Calculated properties

At the binary-encounter-Bethe (BEB) theory on Hartree-Fock orbitals with an ωB97M-V threshold level, gaseous SiHI2 (name: diiodosilyl radical) (remark: not checked against measurements) shows a total electron-impact ionization cross section at 10 eV of 0.311 Å², a total electron-impact ionization cross section at 12 eV of 1.54 Å², a total electron-impact ionization cross section at 15 eV of 4.25 Å², a total electron-impact ionization cross section at 20 eV of 7.92 Å², a total electron-impact ionization cross section at 30 eV of 11.9 Å² and a total electron-impact ionization cross section at 50 eV of 14.1 Å².
At the HSE06 ΔSCF level, a Zr atom (bonded to 7 O at 1.97 to 2.54 Å; 2.2 Å from the defect's centre; 1.3 Å into the orthorhombic Hf0.5Zr0.5O2 from the interface) at an O vacancy (charge +2; 0.4 Å into the orthorhombic Hf0.5Zr0.5O2 from the interface) in a stack of orthorhombic-phase (100) Hf₀.₅Zr₀.₅O₂ on top of a-SiO₂ (remark: atoms' shifts narrowly missed their lab check; one small model of the interface; the alloy is an ordered stand-in; atoms move off their sites) shows a core-level Zr 3d binding-energy shift (relative to the mean line inside the orthorhombic Hf0.5Zr0.5O2 without the defect) of 0.12 eV.
At the HSE06 (partly with r²SCAN force constants) + T-matrix and Boltzmann transport level, an Al dopant on a Si site in β-silicon nitride (charge -1, no free-carrier scattering, 1e20 defects/cm³, 300 K, relaxation-time approximation) (remark: the same calculation in r2SCAN missed its lab check on dopants that give free carriers; the defect's scattering is probably a little low; this method makes the pure crystal's conductivity far too high) shows a phonon frequency (below which 50% of the heat is carried) of 4.3 THz and a phonon mean free path (below which 50% of the heat is carried) of 310 nm.
At the optB88-vdW//rev-vdW-DF2 level, the reaction CHC* → CH* + C* on Si-terminated Mo5Si3(110) (remark: the same calculation in rev-vdW-DF2 missed its lab check; the barrier may be far too high, as the path may not begin at the reactant's lowest pose) shows an activation barrier from the adsorbed reactant of 1.73 eV.
At the r²SCAN+rVV10 on rescaled r²SCAN geometries level, interstitial B diffusion in Mo (molybdenum) (Im3̄m) (remark: the same calculation in r2SCAN missed its lab check on diffusivities) shows a migration barrier for diffusion in three dimensions (without zero-point energy) of 1.29 eV and a migration barrier for diffusion in three dimensions (with zero-point energy from r2SCAN) of 1.25 eV.
According to rev-vdW-DF2//r²SCAN+rVV10, the reaction O-SiH2(NEt2)* + H2O → O-SiH2(OH)* + HNEt2 (co-reactant's ligand exchange; following O-H* + SiH2(NEt2)2 → O-SiH2(NEt2)* + HNEt2; the grafted Si is bonded to one O of the surface) on alpha-cristobalite SiO₂ (101) surface, single silanol coverage 4.9 /nm² (1.63 nm² cell) (remark: not checked against measurements) has an adsorption energy before reaction (negative if bound) of -0.64 eV, a reaction energy (from the separated reactants to the separated products) of -0.20 eV, a reaction energy (from the separated reactants to the separated products, at the best site found) of -0.43 eV, a reaction energy (from the separated reactants to the adsorbed products, before desorption) of -1.06 eV and a desorption energy of the gaseous product of 0.86 eV.
At the PBE0-D3(BJ)//ωB97X-D3(BJ) level, the gas-phase dissociative ionization e⁻ + TiCl3(OPh) → TiCl2(OPh) + Cl⁺ + 2 e⁻ (remark: not checked against measurements) shows a thermochemical threshold energy at 0 K of 16.89 eV.
At the a collision-limit estimate on ωB97M-V//PBE0-D3(BJ) level, the gas-phase reaction AlFCl2 → AlCl2 + F (remark: not checked against measurements) shows a log10 of an upper bound on the high-pressure rate constant in s⁻¹ (200 °C) of -53.6, a log10 of an upper bound on the high-pressure rate constant in s⁻¹ (300 °C) of -41.3 and a log10 of an upper bound on the high-pressure rate constant in s⁻¹ (400 °C) of -32.6.
At the DFT (r2SCAN) level, an O atom (bonded to 2 In and 1 Zn; 3.36 Å from the defect) at interstitial H (charge -1; as a hydroxyl; nearest metals Ga at 2.3 Å, Zn at 2.4 Å, Zn at 2.5 Å, Ga at 2.6 Å and In at 2.8 Å) in In-Ga-Zn oxide (amorphous, 1:1:2 metal atomic ratio) (remark: such values missed their lab check; a learned potential made the glass; metals trap two of the electrons, and in HSE06 such forms are almost never as stable as charge +1; includes a lasting rearrangement of the glass) shows a quadrupole coupling C_Q of ¹⁷O of 4.04 MHz and a field-gradient asymmetry η of 0.76.
At the PBEsol on r²SCAN geometries level, Ru diffusion by exchange with a vacancy in WSi₂ (tungsten disilicide) (I4/mmm) (on W's site, paired with a vacancy of W) (remark: the same calculation in r2SCAN missed its lab check; may not be converged with the cell's size; an upper bound) shows an activation energy of diffusion at a fixed vacancy concentration of 6.57 eV.
According to DFT (PBEsol), Ca3Ag8 (Im-3m) (r2SCAN structure) has a product ρλ of resistivity and mean free path (constant mean free path) of 21.4 ×10⁻¹⁶ Ω m².
According to r²SCAN+rVV10 on r²SCAN geometries, cleavage along a (111) plane doped with Zr at Al sites in Al (aluminum) (Fm3̄m) (3.63 Zr per nm² or 1 per 4 primitive cells of the plane, neutral cell, cut between atomic planes 2.30 Å apart) (remark: not checked against measurements) has a change in the rigid work of separation per Zr atom (from the pure crystal's) of 0.33 eV, a peak traction (in rigid separation, estimated at r2SCAN's peak opening) of 14.7 GPa and a relative change in the peak traction (from the pure crystal's, estimated at r2SCAN's peak opening) of 4.7 %.
At the PBEsol + Boltzmann transport with a constant mean free path level, ScRuGe (P6̄2m) (r2SCAN structure) (remark: not checked against measurements) shows a transverse orbital magnetoresistance Δρ/ρ (averaged over three axes, with field times mean free path at 100 T nm) of 0.84 %, a transverse orbital magnetoresistance Δρ/ρ (averaged over three axes, with field times mean free path at 1000 T nm) of 41 %, a longitudinal orbital magnetoresistance Δρ/ρ (averaged over three axes, with field times mean free path at 100 T nm) of 0.49 % and a longitudinal orbital magnetoresistance Δρ/ρ (averaged over three axes, with field times mean free path at 1000 T nm) of 21 %.
At the DFT (r2SCAN) level, P42/nmc-phase HfO₂ whose cation sites are 6.25% Mn and whose O sites are 3.12% vacant, the vacancies compensating the dopant (stress-free, one quasi-random Hf30Mn2O62 cell) (remark: not checked against measurements; the tetragonal cell is distorted, and is tetragonal only on average) shows a mean optical permittivity of 4.68.
According to PBE0-D3(BJ)//ωB97X-D3(BJ), the gas-phase dissociative ionization e⁻ + RuCpCl(CO) → RuCl(CO)⁺ + Cp + 2 e⁻ (remark: not checked against measurements) has a thermochemical threshold energy at 0 K of 12.47 eV.
According to rev-vdW-DF2, an ordered monolayer of the phosphonic acid C8H19O3P (R-PO(OH)2 → RPO3H* + ½ H2, R = octyl) on clean Co(0001) (remark: this kind of calculation missed its lab check) has a packing density with the lowest energy per molecule (out of 3.17, 3.81 and 4.76) of 4.76 molecules/nm².
According to HISS, a Mo dopant on a Zr site in baddeleyite (zirconium dioxide) (net spin 1 μB at charge +1 and 2 μB at charge 0) has a mass-weighted displacement ΔQ between the charge states (+1/0) of 1.72 amu^½ Å and a largest displacement of an atom between the charge states (+1/0) of 0.12 Å.
At the r²SCAN-D4//PBE0-D3(BJ) level, the gas-phase reaction AgEt → Ag + Et shows a bond dissociation enthalpy at 298 K of 152.9 kJ/mol.
At the RPBE//r²SCAN+rVV10 level, the reaction SiMe3(NMe2) → SiMe3* + NMe2* (dissociative adsorption) on bare rutile SnO2(110) (1.29 nm² cell) (remark: not checked against measurements; charge probably enters the slab's conduction band, so it's sensitive to the k-mesh and method; sensitive to the slab's thickness; the path was followed in a higher electronic state) shows a reaction energy (from the separated reactants to the product) of -0.89 eV.
At the HSE06 on r²SCAN+rVV10 geometries level, Mg-doped zinc-blende ZnO (25% of cations replaced) (stress-free, one quasi-random Zn36Mg12O48 cell) (remark: this method missed its lab check) shows a calculated band gap (counting any defect levels) of 3.00 eV.
According to DFT (r2SCAN), an O atom (bonded to 4 In; 2.78 Å from the defect) at interstitial H (charge +1; as a hydroxyl; nearest metals In at 2.4 Å, In at 2.6 Å, In at 2.8 Å, In at 2.9 Å and In at 3.4 Å) in In-Ga-Zn oxide (amorphous, 3:1:2 metal atomic ratio) (remark: such values missed their lab check; a learned potential made the glass) has a quadrupole coupling C_Q of ¹⁷O of 1.79 MHz and a field-gradient asymmetry η of 0.65.
At the DFT (PBEsol) level, P42/nmc-phase Hf₀.₅Zr₀.₅O₂ whose cation sites are 6.25% Cr and whose O sites are 1.56% vacant, the vacancies compensating the dopant (stress-free, one quasi-random Hf15Zr15Cr2O63 cell) (remark: not checked against measurements; the tetragonal cell is distorted, and is tetragonal only on average) shows a mean optical permittivity of 5.38.
At the r²SCAN-D4//ωB97X-D3(BJ) level, the gas-phase dissociation PGMEA → CH3OCH2CHCH3 + OAc (parent molecule: 1-methoxy-2-propyl acetate) (remark: not checked against measurements) shows a bond dissociation energy at 0 K of 3.27 eV.
According to hybrid DFT (HSE06), H_i point defect near the interface of a-Al₂O₃ on a-InGaZnO₄ (4.7 Å into the amorphous InGaZnO4 from interface 1, bonded to 1 O at charge +1, bonded to 1 In + 1 Zn at charge -1) (remark: one site in one model; its depth differs with its charge) has a net spin moment (charge state -1) of 0.00 μB, a length of the H atom's shortest bond, to Zn (charge state -1) of 1.813 Å and an intrinsic atomic orbital (IAO) charge of the H atom (charge state -1) of -0.35 e.
At the DFT (r2SCAN) level, LuCoC2 (Amm2) (axes a < b < c) shows a lattice constant a of 3.435 Å, a lattice constant b of 4.442 Å and a lattice constant c of 5.910 Å. Experiment gives it a = 3.421, b = 4.488, c = 5.989 Å (295 K, powder X-ray diffraction, on the paper's own axes).
At the DFT (r2SCAN) level, interstitial Pd in PdSi (palladium monosilicide) (Pnma) (remark: not checked against measurements) shows a migration volume (along b) of -0.6 Å³, a Vineyard attempt frequency (along b) of 25 THz and a magnitude of the saddle's imaginary frequency (along b) of 2.4 THz.
At the a collision-limit estimate on ωB97M(2)//PBE0-D3(BJ) level, the gas-phase reaction CaF2 → CaF + F (remark: not checked against measurements) shows a log10 of an upper bound on the high-pressure rate constant in s⁻¹ (200 °C) of -46.9, a log10 of an upper bound on the high-pressure rate constant in s⁻¹ (300 °C) of -35.9 and a log10 of an upper bound on the high-pressure rate constant in s⁻¹ (400 °C) of -28.2.
According to rev-vdW-DF2, H loss from cyclic CH(CH₂CH₃)CH₂CH₂CH₂CH₂* to cyclic C(CH₂CH₃)CH₂CH₂CH₂CH₂* and adsorbed H on Si-terminated NiSi₂(111) has a C-H distance in the transition state (breaking bond) of 1.60 Å, a magnitude of the transition state's imaginary frequency (rigid slab) of 1138 cm-1, a net Bader charge on the adsorbate in the transition state of -0.36 e and a zero-point correction to the forward barrier of -0.15 eV.
According to transition-state theory on RPBE with r²SCAN+rVV10's prefactor, an isolated Na adatom on Cu(100) (remark: the same calculation in r2SCAN+rVV10 missed its lab check on barriers) has a rate per path of hopping in the easiest direction (25 °C) of 7.1e+10 s⁻¹.
At the PBE0-D3(BJ)//ωB97X-D3(BJ) level, the gas-phase dissociation In(OH)3 → In(OH)2 + OH (remark: not checked against measurements) shows a bond dissociation energy at 0 K of 3.34 eV.
According to LAK on r²SCAN geometries, an O atom (bonded to 1 Ga and 2 Zn; 2.85 Å from the defect) at an O vacancy holding two H (charge +2; as one H on metal and a hydroxyl; the missing O was bonded to 2 Ga and 1 Zn; nearest metals Ga at 1.8 Å, Ga at 1.9 Å, Zn at 2.3 Å, Zn at 2.7 Å and Zn at 3.6 Å) in amorphous gallium zinc oxide with an atomic Ga:Zn ratio of 1:2 (remark: such values missed their lab check; a learned potential made the glass) has a quadrupole coupling C_Q of ¹⁷O of 5.39 MHz.
According to r²SCAN+rVV10, the reaction Hf(NEtMe)4 → Hf(NEtMe)3* + NEtMe* (Hf(NEtMe)4 = tetrakis(ethylmethylamido)hafnium) at a full inhibitor layer of butanethiol (bound by BuSH → C4H9* + S* + ½ H2; 2.7 per nm²) on clean W(110) (1.48 nm² cell) (remark: the inhibitors move aside, over an unknown barrier) has a Bader charge of the reacting W atom at the transition state of 0.42 e, a Bader charge of the reacting Hf atom at the transition state of 2.36 e and a Bader charge of the reacting N atom at the transition state of -1.15 e.